Calculated properties

## Mg2HgBeTe4 [P3m1]
SCAN results
atomic volume: 31.0 A^3/atom

## V5S4 [I4/m], +1% uniaxial strain along [001]
MS-B86bl results
electronic density of states near the Fermi level (within about 0.2 eV): 0.621 states/eV per atom

## Au3PS4 [I-42m, No. 121]
DFT-PBEsol results
remark: without LO-TO splitting
highest-frequency Γ mode without LO–TO splitting: 420 cm^-1

## V2SiP2S2 [P-6m2, No. 187]
LAK results
atomic volume: 16.7 A^3/atom

## ScAgCr2O8 [I-4m2, No. 119], at p = 8 GPa
DFT-HSE06 results
computed band gap: 1.60 eV

## LiSc2BiO6 [R3, No. 146]
DFT-PBEsol results
effective mass of electrons: 0.72 m_e

## KLiCdS2 [C2/m, No. 12]
SevenNet-0 (machine-learned potential) results
atomic volume: 25.5 A^3/atom

## Ta7Au6 [R-3m, No. 166]
PET-OMAD-S (machine-learned potential) results
single-crystal elastic constant C44: 28.64 GPa
Poisson's ratio from the Hill-averaged bulk and shear moduli: 0.413
aggregate compressional wave velocity VP: 3.853 km/s
transverse acoustic velocity vT in polycrystalline form: 1.486 km/s
θD from elastic constants: 193.6 K

## Pd3Se4 [C2/m, No. 12]
DFT-r2SCAN results
unit-cell parameter a: 12.85 Å
unit-cell edge length b: 3.836 Å
length of lattice vector c: 6.396 Å
density ρ: 7.643 g/cc
mean NN distance: 2.548 Å
β angle of the conventional unit cell: 118.9 °

## FeCo5Ge2 [I4/mmm, No. 139]
DFT-PBEsol results
density ρ: 9.214 g/cc
mean NN distance: 2.430 Å
unit-cell parameter a: 4.019 Å
length of lattice vector c: 11.06 Å
average nearest-neighbor distance at the 8-coordinate Ge site: 2.429 Å

## ZnNbVO6 [Cm, No. 8], uniaxial [100] strain of -1%
PET-OMat-S (machine-learned potential) results
E_strain: 0.440 meV atom⁻¹
σ_uniaxial (tensile > 0): -1.143 GPa

## NbVO5 [Cc, No. 9], uniaxial [010] strain of +1%
DFT-r2SCAN results
atomic volume: 11.3 A^3/atom

## Mg2ZrAu [I4/mmm, No. 139]
EAM (force field) results
remark: doubtful: it relaxed to a cell whose proportions differ from the given one's by over 8%
single-crystal elastic constant C44: 56.34 GPa
Poisson's ratio from the Hill-averaged bulk and shear moduli: 0.384
aggregate compressional wave velocity VP: 4.255 km/s
transverse acoustic velocity vT in polycrystalline form: 1.845 km/s
θD from elastic constants: 226.9 K

## YbAu2 [P6/mmm, No. 191]
PET-OMat-S (machine-learned potential) results
remark: without LO-TO splitting
highest-frequency Γ mode without LO–TO splitting: 145 cm^-1

## C2H6Mg [P21/c, No. 14]
HSE06+D3 results
computed minimum direct band gap: 4.894 eV

## Fe2Ni2OsIr7 [Cmm2, No. 35]
HISS results
remark: doubtful
atomic volume: 13.5 A^3/atom

## W2Ru2Cu3Ni [Fmmm, No. 69]
DFT-HSE06 results
computed band gap: 0.00 eV

## BaMgAgGa [R3m, No. 160], at p = 3 GPa
v2-sregTM results
electronic density of states near the Fermi level (within about 0.2 eV): 0.646 states/eV per atom
mean Fermi velocity ⟨vF⟩: 3.406 10⁵ m/s

## ordered Ta0.5Nb0.5N [P-3m1, No. 164]
DFT-HSE06 results
electronic density of states near the Fermi level (within about 0.2 eV): 0.186 states/eV per atom
mean Fermi velocity ⟨vF⟩: 5.919 10⁵ m/s

## Hf5Zr3Pt2Cu2 [Cm]
DFT-r2SCAN results
distance from copper to the closest atom in its first coordination shell: 2.826 Å
maximum distance from Cu to its first-shell neighbors: 3.261 Å

## rutile tin(IV) oxide [P42/mnm, No. 136], (100)-plane biaxial strain: +3%
MACE-MPA-0 (machine-learned potential) results
E_strain: 17.09 meV atom⁻¹
average in-plane stress (tensile positive): 7.199 GPa

## Mo3Ru2Cu3 [R32]
MACE-MPA-0 (machine-learned potential) results
lowest Γ-point phonon frequency excluding acoustic modes (imaginary reported as negative): 91.04 cm^-1

## Rb2CoF6 [Fm-3m, No. 225], uniaxial [001] strain of -3.6%
DFT-r2SCAN results
atomic volume: 16.8 A^3/atom
experiment: unstrained Rb2CoF6 (Fm-3m): volume 16.82 Å³/atom (diffraction)

## SrRu2GeAs [Cm]
DFT (LDA) results
electronic density of states near the Fermi level (within about 0.4 eV): 0.486 states/eV per atom